{"compound": "tetragonal barium titanium vanadium oxide (Ba₂TiVO₆)", "space_group": "P4/mmm, no. 123", "method": "DFT-PBEsol", "density of electronic states g(E) within roughly 0.2 eV on either side of the Fermi level [states/eV per atom]": 0.260, "spin polarization near EF [%]": 39.40, "largest local magnetic moment (spin contribution) [Bohr magnetons]": 0.468}
{"compound": "cubic Fe₅Mo₃ intermetallic", "space_group": "Im3̄m, no. 229", "system": "+2.4% biaxial strain in the (111) plane", "method": "DFT-PBE", "density of electronic states g(E) within roughly 0.2 eV on either side of the Fermi level [states/eV per atom]": 1.097, "spin polarization near EF [%]": 43.27, "largest local magnetic moment (spin contribution) [Bohr magnetons]": 2.537, "strain energy per atom [meV atom⁻¹]": 15.86, "half-trace of the in-plane stress tensor (compression negative) [GPa]": 7.916}
{"compound": "orthorhombic W₂Ta intermetallic", "space_group": "Fmmm, no. 69", "system": "on the lattice of W2Mo", "method": "DFT (LDA)", "density of electronic states g(E) within roughly 0.2 eV on either side of the Fermi level [states/eV per atom]": 0.434, "average Fermi velocity [10⁵ m/s]": 8.170}
{"compound": "orthorhombic In₃GaTe₃Se", "space_group": "Immm, no. 71", "system": "+0.8% uniaxial strain along [100]", "method": "DFT (r2SCAN)", "density of electronic states g(E) within roughly 0.2 eV on either side of the Fermi level [states/eV per atom]": 0.399, "stress along the uniaxial loading direction (positive for tension) [GPa]": 0.655}
{"compound": "C15 TaV₂", "system": "+3.6% biaxial strain in the (001) plane, other dimensions held", "method": "DFT-PBE", "density of electronic states g(E) within roughly 0.2 eV on either side of the Fermi level [states/eV per atom]": 1.420, "strain energy per atom [meV atom⁻¹]": 46.88, "half-trace of the in-plane stress tensor (compression negative) [GPa]": 12.75}
{"compound": "MnP-type WP", "space_group": "Pnma", "system": "at 3 GPa", "method": "r2SCAN+SOC", "density of electronic states g(E) within roughly 0.2 eV on either side of the Fermi level [states/eV per atom]": 0.374}
{"compound": "orthorhombic vanadium boride (V₃B₄)", "space_group": "Immm, no. 71", "method": "DFT (LDA)", "density of electronic states g(E) within roughly 0.2 eV on either side of the Fermi level [states/eV per atom]": 0.390}
{"compound": "NbZr2O6", "space_group": "P-3m1", "method": "rSCAN", "density of electronic states g(E) within roughly 0.2 eV on either side of the Fermi level [states/eV per atom]": 0.732}
{"compound": "hexagonal Fe₃Sn", "system": "spins alternating (0001) planes", "method": "MS2", "density of electronic states g(E) within roughly 0.2 eV on either side of the Fermi level [states/eV per atom]": 0.738, "largest local magnetic moment (spin contribution) [Bohr magnetons]": 2.173, "experiment": "Fe3Sn (P63/mmc): ordered moment 2.2 μB (for Fe, saturation magnetisation)"}
{"compound": "In2NAs", "space_group": "P-4m2", "method": "DFT-PBEsol", "density of electronic states g(E) within roughly 0.2 eV on either side of the Fermi level [states/eV per atom]": 0.160, "average Fermi velocity [10⁵ m/s]": 2.940, "Hill shear modulus [GPa]": 26.14, "Hill-averaged Young's modulus [GPa]": 70.96, "elastic constant C11 [GPa]": 117.2, "elastic constant C12 [GPa]": 64.48}
{"compound": "trigonal tantalum niobium carbide (TaNbC)", "space_group": "P3m1, no. 156", "system": "+4.5% biaxial strain in the (10-10) plane, other dimensions held", "method": "DFT (LDA)", "remark": "doubtful: the k-mesh, or the interpolation on it, may be too coarse", "density of electronic states g(E) within roughly 0.2 eV on either side of the Fermi level [states/eV per atom]": 0.287}
{"compound": "orthorhombic TiNbCo₄Al₂ intermetallic", "space_group": "Pmm2, no. 25", "system": "+2% uniaxial strain along [001]", "method": "DFT-PBEsol", "density of electronic states g(E) within roughly 0.2 eV on either side of the Fermi level [states/eV per atom]": 0.974, "strain energy per atom [meV atom⁻¹]": 2.122, "stress along the uniaxial loading direction (positive for tension) [GPa]": 2.636}
{"compound": "orthorhombic Sb₄P₃As", "space_group": "Amm2, no. 38", "system": "on the lattice of In4P3As", "method": "DFT-PBEsol", "density of electronic states g(E) within roughly 0.2 eV on either side of the Fermi level [states/eV per atom]": 0.436}
{"compound": "B1 FeO", "system": "started as rocksalt", "method": "DFT-PBEsol", "density of electronic states g(E) within roughly 0.2 eV on either side of the Fermi level [states/eV per atom]": 0.645, "spin polarization near EF [%]": -98.72, "largest local magnetic moment (spin contribution) [Bohr magnetons]": 3.537, "experiment": "ordered moment 4.03 μB (for Fe, for the composition Fe₀.₉₉O, at 8 K, by neutron diffraction, on a powder)"}
{"compound": "cubic PtCu₃ intermetallic", "space_group": "Pm3̄m, no. 221", "method": "DFT-PBE", "density of electronic states g(E) within roughly 0.2 eV on either side of the Fermi level [states/eV per atom]": 0.446}
{"compound": "cubic cobalt germanide (CoGe)", "space_group": "Pm3̄m, no. 221", "system": "on the lattice of CoFe", "method": "WC", "density of electronic states g(E) within roughly 0.2 eV on either side of the Fermi level [states/eV per atom]": 0.872, "average Fermi velocity [10⁵ m/s]": 2.824, "spin polarization near EF [%]": -51.66, "largest local magnetic moment (spin contribution) [Bohr magnetons]": 0.535}
{"compound": "monoclinic strontium zirconium nickel phosphide (SrZrNi₄P₄)", "space_group": "C2/m, no. 12", "system": "at 3 GPa", "method": "revPBE", "density of electronic states g(E) within roughly 0.2 eV on either side of the Fermi level [states/eV per atom]": 0.323}
{"compound": "tetragonal Ru₂Al₃ intermetallic", "space_group": "I4/mmm, no. 139", "method": "DFT-PBE", "density of electronic states g(E) within roughly 0.2 eV on either side of the Fermi level [states/eV per atom]": 0.279, "Drude plasma energy ħω_p averaged over directions [eV]": 4.223, "free-carrier plasma energy in the ab plane [eV]": 4.743, "unscreened plasma frequency along c [eV]": 2.920, "ρ × λ (directional average) [10⁻¹⁶ Ω m²]": 17.05, "ab-plane ρ × λ [10⁻¹⁶ Ω m²]": 13.88}
{"compound": "Ru7Co", "space_group": "Pmmm", "system": "+2.4% biaxial strain in the (001) plane", "method": "DFT (r2SCAN)", "density of electronic states g(E) within roughly 0.2 eV on either side of the Fermi level [states/eV per atom]": 1.132, "spin polarization near EF [%]": -6.77, "largest local magnetic moment (spin contribution) [Bohr magnetons]": 1.936}
{"compound": "NiSb", "space_group": "Fm-3m", "method": "DFT-PBEsol", "density of electronic states g(E) within roughly 0.2 eV on either side of the Fermi level [states/eV per atom]": 0.629, "average Fermi velocity [10⁵ m/s]": 8.927, "relative energy vs. the P63/mmc polymorph [meV atom⁻¹]": 291.9}
{"compound": "cubic silver cadmium nickel selenide (Ag₃CdNiSe₄)", "space_group": "P4̄3m, no. 215", "system": "+0.5% uniaxial strain along [001]", "method": "DFT-PBE", "density of electronic states g(E) within roughly 0.2 eV on either side of the Fermi level [states/eV per atom]": 0.706, "spin polarization near EF [%]": 6.38, "largest local magnetic moment (spin contribution) [Bohr magnetons]": 0.670, "strain energy per atom [meV atom⁻¹]": 0.031, "stress along the uniaxial loading direction (positive for tension) [GPa]": 0.078}
{"compound": "GeSi2C2Sn", "space_group": "Imm2", "system": "at 6 GPa", "method": "DFT (r2SCAN)", "density of electronic states g(E) within roughly 0.2 eV on either side of the Fermi level [states/eV per atom]": 0.226}
{"compound": "tetragonal copper oxide (CuO)", "space_group": "P4₂/mmc, no. 131", "system": "+2.4% biaxial strain in the (001) plane, other dimensions held", "method": "WC", "density of electronic states g(E) within roughly 0.2 eV on either side of the Fermi level [states/eV per atom]": 0.535, "average Fermi velocity [10⁵ m/s]": 3.103, "strain energy per atom [meV atom⁻¹]": 10.99, "half-trace of the in-plane stress tensor (compression negative) [GPa]": 6.495}
{"compound": "tetragonal cobalt nickel germanide (CoNi₂Ge₆)", "space_group": "I4/mmm, no. 139", "method": "WC+SOC", "density of electronic states g(E) within roughly 0.2 eV on either side of the Fermi level [states/eV per atom]": 0.411}